Simulation summary

GGA-PBE run on Sr2ZrHfO6 in P4/mmm, in the unit cell of Sr2ZrTiO6 finished: electron effective mass m* = 0.49 m_0
GGA-PBE run on MnFePtNi9 in P3m1, (0001) in-plane biaxial strain of -2.4% finished: net spin moment = 0.97 μB per atom
GGA-PBE run on LaIr3B2 in P6/mmm finished: volume per atom = 14.1 Å³ per atom; vs measured: volume 13.82 Å³/atom (diffraction)
PBE+D3+SOC run on B-alpha CsSnI3 (remark: doubtful: the gap is so narrow that the bands may be crossed or inverted) finished: calculated smallest valence-to-conduction band gap at the same k-point = 0.052 eV
MACE-MPA-0 (machine-learned potential) run on Sr4ScNbS8 in C2/m finished: Voigt–Reuss–Hill shear modulus = 24.28 GPa, Young's modulus E in the Hill approximation = 63.45 GPa
GGA-PBEsol run on SnSe2 in P42/mnm finished: calculated density = 5.578 g/cc, mean NN distance = 2.665 angstrom, a-axis lattice constant = 6.429 angstrom, lattice constant c = 3.985 angstrom, average distance from the Se site to its 3 nearest neighbors = 2.702 angstrom; vs measured: SnSe2 (trigonal, P-3m1): density 6.01 g/cm³
PET-OMat-S (machine-learned potential) run on CdMn2GeO6 in P-3m1 (remark: doubtful: it relaxed to a cell whose proportions differ from the given one's by over 8%) finished: lowest zone-center optical phonon frequency (negative if imaginary) = 67.68 cm^-1
PET-MAD-S 1.6 (machine-learned potential) run on ordered Sn0.0625Ge0.1875Si0.75 in R3m (remark: without LO-TO splitting) finished: top zone-centre optical mode = 491 cm^-1
PET-MAD-S 1.6+D3(BJ) (machine-learned potential) run on zinc-blende CdS finished: volume per atom = 25.0 Å³ per atom; vs measured: volume 24.81 Å³/atom (diffraction)
HSE06@PBE run on SrGeMoO6 in P312, (11-20) in-plane biaxial strain of -2.25% finished: calculated smallest valence-to-conduction band gap at the same k-point = 3.730 eV
PBEsol+D3(BJ) run on InGaNSb in Pmm2 finished: ΔHf = 0.05 eV/atom
PET-OMAD-S (machine-learned potential) run on Li3As in P6_3/mmc finished: ΔHf = -0.71 eV/atom; vs measured: formation enthalpy -0.881 eV/atom
GGA-PBE run on ordered Cd0.5Zn0.5Se in P-4m2 finished: volume per atom = 26.5 Å³ per atom
optB88-vdW run on BaAuInAs2 in P3m1 finished: lowest zone-center optical phonon frequency (negative if imaginary) = 38.17 cm^-1
PET-MAD-S 1.6+D3(BJ) (machine-learned potential) run on InAlO3 in R3c, +1.5% biaxial strain in the (11-20) plane finished: total energy per atom referenced to zero strain = 4.876 meV/atom, mean in-plane stress σ∥ (positive = tensile) = 5.041 GPa
MACE-MPA-0 (machine-learned potential) run on Sn2GeSiO8 in Pmmm finished: bulk modulus K = 202 GPa
SevenNet-0 (machine-learned potential) run on Sc2YAlO6 in P-6m2 finished: volume per atom = 12.6 Å³ per atom
GGA-PBEsol run on Fe in Im-3m, (110)-layered antiferromagnetic order (remark: doubtful: the cells may differ in a second way, such as a distortion that only some of them made, so their differences needn't come from the stated change) finished: DOS within ~0.4 eV of EF = 1.392 states/eV per atom, maximum local spin moment = 0.888 μ_B; vs measured: Fe (bcc, Im-3m): ordered moment 2.22 μB (for Fe, polarised neutron diffraction)
r²SCAN run on chalcopyrite ZnSnAs2 in I-42d, pressure: 6 GPa finished: volume per atom = 23.3 Å³ per atom; vs measured: ZnSnAs2 (I-42d) at ambient pressure: volume 25.04 Å³/atom (diffraction)
LDA run on hcp Os, pressure: 7.5 GPa finished: DOS within ~0.2 eV of EF = 0.580 states/eV per atom, mean Fermi velocity ⟨vF⟩ = 8.129 10⁵ m/s
GGA-PBE run on Hf2ZrTiO8 in Cm, (010) in-plane biaxial strain of -3% finished: mh* (harmonic average over directions) = 2.575 m_0
LDA run on alpha-rhombohedral B, (10-10) in-plane biaxial strain of -2.4% finished: calculated bandgap = 1.30 eV; vs measured: B (β-rhombohedral, R-3m): band gap 1.56 eV (from band scheme based on experiment)
GGA-PBEsol run on ordered CoSi0.25Ge0.75 in R3 finished: volume per atom = 11.6 Å³ per atom
HSE06@PBE run on SiO2 in P6_222 finished: calculated bandgap = 7.53 eV; vs measured: SiO2 (amorphous, fused silica): band gap 8.9 eV